Calculated properties

Cu2ScGaO4 in P-3m1 was studied in MS2, where its calculated band-gap energy equals 0.96 eV. Within revPBE, ordered Mg₀.₂₅Cd₀.₇₅S₀.₅Se₀.₅ in Amm2 (constrained to the MgZn₃S₂Se₂ lattice) is found to have a calculated band-gap energy of 1.32 eV. As measured, W0.75Mo0.25S2 (alloy, P63/mmc) has a band gap of 2.27 eV (1 layer, 300 K, scanning tunnelling spectroscopy). ordered W₀.₇₅Mo₀.₂₅S₂ in P-6m2 was studied in LDA, where its calculated band-gap energy equals 0.75 eV. CdZnSn2O6 in R3 was studied in PBE (remark: doubtful), where its calculated band-gap energy equals 1.18 eV.